GGA-PBEsol gives orthorhombic Pt3Sn2Zn3 [Pmm2, orthorhombic] (uniaxial strain ε = -2.4% along [100]) (remark: doubtful) a lattice constant c of 5.951 Å and a longest distance from Sn to its first shell of neighbours of 3.403 Å.
GGA-PBE predicts that monoclinic Al3GaIn2N6 [Cm, monoclinic] (+1.5% isotropic strain within the (001) plane) has a volume of 12.7 Å³ per atom.
MACE-MPA-0 (machine-learned potential) gives hexagonal IPRu [P-6m2, hexagonal] (remark: doubtful: it includes the strain energy of another functional's geometry) a formation energy of 0.06 eV per atom.
GGA-PBE gives trigonal O8Si3Zr [P3, trigonal] (+1.6% strain along the [0001] axis, no transverse cell relaxation) a calculated band gap of 4.96 eV.
GGA-PBE predicts that tetragonal O3PbZr [P4mm, tetragonal] has a mean electron effective mass of 0.32 electron masses.
DFT-LDA predicts that orthorhombic HfO4Si [Pmmm, orthorhombic] (under an applied pressure of 5 GPa) has a calculated smallest direct gap of 1.668 eV.
rSCAN gives orthorhombic CGeSnZr [Pmm2, orthorhombic] a density of states within about 0.2 eV of the Fermi level of 0.459 states/eV per atom and a mean Fermi velocity of 4.733 10⁵ m/s.
r²SCAN predicts that cubic BiRb3 (uniaxial strain ε = +1.6% along [110]) has an energy relative to the unstrained cell of 0.494 meV/atom and a uniaxial stress, positive in tension of 0.221 GPa.
GGA-PBEsol predicts that trigonal HgOSeZn [P3m1, trigonal] has a density of states within about 0.2 eV of the Fermi level of 0.316 states/eV per atom and a mean Fermi velocity of 2.841 10⁵ m/s.
PET-OMat-S (machine-learned potential) predicts that cubic Al3GaP4 [P-43m, cubic] (-1.6% isotropic strain within the (111) plane) has a volume of 20.4 Å³ per atom.
GGA-PBE predicts that orthorhombic MnNa3P2 [Ibam, orthorhombic] has a lattice constant a of 6.909 Å, a lattice constant b of 12.76 Å and a lattice constant c of 5.901 Å.
HSE06@PBE gives a sheet of InTe a calculated band gap of 1.90 eV.
bond-order (force field) gives ZnTe [F-43m] (+0.75% biaxial strain in the (001) plane) an energy relative to the unstrained cell of 0.625 meV/atom and a mean in-plane stress, positive in tension of 0.479 GPa.
GGA-PBE predicts that hexagonal N6Nb5V [P-6m2, hexagonal] (+2% isotropic strain within the (11-20) plane) has a density of states within about 0.4 eV of the Fermi level of 0.276 states/eV per atom, an energy relative to the unstrained cell of 15.59 meV/atom and a mean in-plane stress, positive in tension of 11.96 GPa.
GGA-PBEsol predicts that CsCl-type HgMn [Pm-3m] (+0.5% uniaxial strain along [001]) has a density of states within about 0.4 eV of the Fermi level of 0.587 states/eV per atom, a largest spin moment on one atom of 3.549 μB, an energy relative to the unstrained cell of -0.011 meV/atom and a uniaxial stress, positive in tension of -0.021 GPa. In the lab, unstrained HgMn (Pm-3m) shows an ordered moment of 3.9 μB (for Mn, neutron diffraction).
DFT-LDA predicts that zinc blende CdO (-2% isotropic strain within the (110) plane) has an energy relative to the unstrained cell of 3.828 meV/atom and a mean in-plane stress, positive in tension of -1.850 GPa.
GGA-PBE predicts that tetragonal CoNi2Si2 [I4/mmm, tetragonal] (under an applied pressure of 3 GPa) has a density of states within about 0.2 eV of the Fermi level of 0.738 states/eV per atom, a spin polarisation near the Fermi level of -8.40 % and a largest spin moment on one atom of 0.597 μB.
PW91 predicts that cubic Fe4LaSb12 [Im-3, cubic] (+2.25% isotropic strain within the (111) plane) has a density of states within about 0.4 eV of the Fermi level of 0.370 states/eV per atom.
r2SCAN+rVV10+SOC gives tetragonal GePb14Sn [P-42m, tetragonal] a calculated band gap of 0.00 eV.
DFT-LDA predicts that rhombohedral CGe4PbSi4 [R3m, rhombohedral] has a density of states within about 0.2 eV of the Fermi level of 0.232 states/eV per atom.
optB88-vdW gives trigonal Se [P3221] (-3.6% biaxial strain in the (0001) plane, other dimensions held) an energy relative to the unstrained cell of 11.68 meV/atom and a mean in-plane stress, positive in tension of -2.234 GPa.
SevenNet-0 (machine-learned potential) gives Au3CdSn [P3m1] an elastic constant C11 of 72.23 GPa, an elastic constant C12 of 77.24 GPa, an elastic constant C13 of 56.14 GPa, an elastic constant C33 of 91.37 GPa and an elastic constant C44 of 0.38 GPa.
GGA-PBE gives rhombohedral AsIn2N [R3m, rhombohedral] (-1% isotropic strain within the (0001) plane) (remark: without LO-TO splitting) a highest zone-center phonon frequency of 455 cm⁻¹.
PET-MAD-S 1.6 (machine-learned potential) gives hexagonal C2TaV [P63mc, hexagonal] (remark: without LO-TO splitting) a highest zone-center phonon frequency of 702 cm⁻¹.
GGA-PBEsol gives Sc2GaAlN4 [Pmmm] (at 5 GPa) a volume of 10.0 Å³ per atom.
GGA-PBE gives orthorhombic O4SnTi [Cmmm, orthorhombic] a lowest optical phonon at the zone centre (negative if imaginary) of -139.8 cm⁻¹, a mean electronic relative permittivity of 5.855 and a long-wavelength refractive index (mean over directions) of 2.420.
GGA-PBE gives orthorhombic O6Pb2TiZr [Amm2, orthorhombic] a formation energy of -2.41 eV per atom.
GGA-PBEsol predicts that Heusler Fe2MnSi has a density of 7.683 g/cm³, a mean distance to the nearest neighbour of 2.391 Å, a lattice constant a of 5.522 Å and a mean distance from the Fe site to its 8 nearest neighbours of 2.391 Å. In the lab, it shows a = 5.671 Å (experiment).
MACE-MPA-0 (machine-learned potential) predicts that tetragonal CuS [P42/mmc, tetragonal] (uniaxial strain ε = -1% along [110]) has an energy relative to the unstrained cell of 0.116 meV/atom and a uniaxial stress, positive in tension of -0.202 GPa.
GGA-PBEsol gives orthorhombic AsBrV [Cmmm, orthorhombic] (under an applied pressure of 4 GPa) a calculated band gap of 0.00 eV.
GGA-PBE gives orthorhombic GeMgN2 [Pna21, orthorhombic] (uniaxial strain ε = +3% along [010]) a mean electron effective mass of 0.24 electron masses.
PET-MAD-S 1.6 (machine-learned potential) predicts that tetragonal BMo [I41/amd, tetragonal] (uniaxial strain ε = +2% along [100]) has a volume of 10.4 Å³ per atom. In the lab, unstrained BMo (I41/amd) shows a volume of 10.23 Å³/atom (diffraction).